{"compound": "Li₂TaNbO₆", "space_group": "R3", "system": "at 5 GPa", "method": "DFT (PBE)", "calculated band gap Eg [eV]": 4.10}
{"compound": "B1 AgCl", "system": "+1.5% biaxial strain in the (110) plane", "method": "GFN1-xTB (tight binding)", "calculated band gap Eg [eV]": 1.79, "observed": "unstrained AgCl (Fm-3m): band gap = 3.25 eV (4.2 K, optical absorption)"}
{"compound": "NiWO4", "space_group": "P2/c", "system": "-1.2% uniaxial strain along [001]", "method": "r2SCAN meta-GGA", "calculated band gap Eg [eV]": 1.69, "observed": "unstrained NiWO4 (wolframite, P2/c): band gap = 2.97 eV"}
{"compound": "PbSnO₂", "space_group": "Pma2", "system": "+2% biaxial strain in the (001) plane, other dimensions held", "method": "PBE0@PBE", "remark": "doubtful: the k-points may have missed a band edge, or a crossing of bands", "calculated band gap Eg [eV]": 3.13}
{"compound": "Ni₃Cu₃Sn₂", "space_group": "Pm", "system": "at 9 GPa", "method": "revPBE", "calculated band gap Eg [eV]": 0.00}
{"compound": "Sb₂SeTe₂", "space_group": "R3m", "system": "+1.6% biaxial strain in the (0001) plane", "method": "HSE06@PBE", "remark": "doubtful: the gap is so narrow that the bands may be crossed or inverted", "calculated band gap Eg [eV]": 0.10, "observed": "unstrained Sb2SeTe2 (alloy, R-3m): band gap = 0.24 eV (300 K, infrared transmission)"}
{"compound": "WMoSeTe₃", "space_group": "P3m1", "system": "+1% biaxial strain in the (0001) plane", "method": "GW (G0W0 from PBEsol)", "calculated band gap Eg [eV]": 0.84}
{"compound": "CdSnO₃", "space_group": "C2/m", "method": "HSE06@PBE", "calculated band gap Eg [eV]": 1.86, "observed": "CdSnO3 (perovskite): band gap = 3.0 eV"}